Pb4HgS5 in I-4m2, #119; MACE-MPA-0 (machine-learned potential) (remark: without LO-TO splitting); highest optical phonon frequency at Γ: 214 cm^-1
Ba2HfZrO6 in P4/mmm, -1.5% uniaxial strain along [110]; DFT-PBEsol (remark: without LO-TO splitting); highest optical phonon frequency at Γ: 727 cm^-1
alpha-HfNBr, pressurized to 6 GPa; PBE+D3(BJ) (remark: without LO-TO splitting); highest optical phonon frequency at Γ: 714 cm^-1
ZnGeN2 in P3m1, +2.25% biaxial strain in the (0001) plane; PBE+D3(BJ) (remark: without LO-TO splitting); highest optical phonon frequency at Γ: 721 cm^-1 [measured: unstrained ZnGeN2 (Pna21): highest zone-centre phonon = 785.9 cm⁻¹ (single crystal, polarized micro-Raman)]
C40 CrSi2 in P6222; DFT-PBE (remark: without LO-TO splitting); highest optical phonon frequency at Γ: 466 cm^-1 [measured: highest zone-centre phonon = 456 cm⁻¹ (the highest Raman-active mode, at 295 K, by Raman spectroscopy, on a single crystal)]
ScInAl2N4 in I-4, #82, biaxially strained by -3% in the (001) plane; DFT-PBEsol (remark: without LO-TO splitting); highest optical phonon frequency at Γ: 700 cm^-1
YSc2InN4 in P4mm, #99; DFT (r2SCAN) (remark: without LO-TO splitting); highest optical phonon frequency at Γ: 622 cm^-1
WMoS3Te in P3m1, -3% biaxial strain in the (0001) plane; PBE+D3(BJ) (remark: without LO-TO splitting); highest optical phonon frequency at Γ: 465 cm^-1
LiI in Fm-3m, at 1 GPa; PET-OMat-S (machine-learned potential) (remark: without LO-TO splitting); highest optical phonon frequency at Γ: 150 cm^-1 [measured: LiI (Fm-3m): highest zone-centre phonon = 144 cm⁻¹ (film, far-infrared transmission)]
NbMo in Cmmm, #65, pressurized to 4 GPa; DFT-PBEsol (remark: without LO-TO splitting); highest optical phonon frequency at Γ: 262 cm^-1
ScTaGa2 in Pmm2, #25; PET-OMAD-S (machine-learned potential) (remark: without LO-TO splitting); highest optical phonon frequency at Γ: 265 cm^-1
SnTe2 in P-3m1; vdW-DF-cx (remark: without LO-TO splitting); highest optical phonon frequency at Γ: 146 cm^-1